Simulation summary

orthorhombic K₂PdS₂ [Cmc2₁] | DFT-LDA | theoretical electronic band gap 1.0 eV
trigonal Ta₂Nb₂CN [P3m1], +2% (0001) biaxial strain | HSE06 hybrid DFT | theoretical electronic band gap 0.0 eV
orthorhombic Sn₂HfSiO₈ [Imm2] | evGW0@r2SCAN | theoretical electronic band gap 4.3 eV
rhombohedral ZnHg₃S₂Te₂ [R3m], at the lattice parameters of CdHg₃S₂Te₂ | DFT-LDA | theoretical electronic band gap 0.0 eV
monoclinic HfTi₃N₄Br₄ [Pm] | DFT-LDA | theoretical electronic band gap 0.7 eV
tetragonal CuBiO₄ [I4̄] | WC (remark: doubtful: the gap is so narrow that the bands may be crossed or inverted) | theoretical electronic band gap 0.1 eV
Ge2S3Te [P3m1] | r2SCAN-L | theoretical electronic band gap 0.0 eV
orthorhombic Y₂ScRh₃Ni₃In₃ [Imm2], +1% biaxial (010) strain at constant perpendicular cell length | HSE12s | theoretical electronic band gap 0.0 eV
antifluorite lithium oxide | HSE06 hybrid DFT | theoretical electronic band gap 6.6 eV [lab value: band gap 8.0 eV (single crystal)]
Cd6SeSTe4 [C2] | DFT-LDA (remark: doubtful: this method may have relaxed the cell to another structure than the given one) | theoretical electronic band gap 0.3 eV
rhombohedral RuCo₂Ni₂ [R3̄m], +1.6% biaxial (0001) strain at constant perpendicular cell length | HISS | theoretical electronic band gap 0.0 eV
hexagonal Hf₅Zn [P6̄2m] | HSE06 hybrid DFT | theoretical electronic band gap 0.0 eV
tetragonal Ga₄SnSb₂S [I4̄2m], at the lattice parameters of Ga₄SnSb₂Se | r2SCAN0 | theoretical electronic band gap 1.2 eV
rhombohedral Ag₆Au₂Te₃Se [R3] | r2SCAN meta-GGA | theoretical electronic band gap 0.6 eV
Hf3SeS5 [R3] | DSH+SOC | theoretical electronic band gap 1.9 eV [lab value: Hf3SeS5 (alloy, P-3m1): band gap 1.73 eV (300 K, optical absorption edge)]
Hf4O [Pm-3m] | HSE06 hybrid DFT | theoretical electronic band gap 0.0 eV